PtAg6Au12 [R-3] by r²SCAN → cell volume per atom 17.3 Å^3/atom
Cs₃KAg₂F₉ [P3̄m1, trigonal] by r²SCAN → cell volume per atom 18.6 Å^3/atom
Fe4Ir3Pd [Pmmm] by r²SCAN → cell volume per atom 13.4 Å^3/atom
ZrP₂ [P4/nmm, tetragonal] by r²SCAN → cell volume per atom 16.9 Å^3/atom [measured: ZrP2 (Pnma): volume = 16.69 Å³/atom (diffraction)]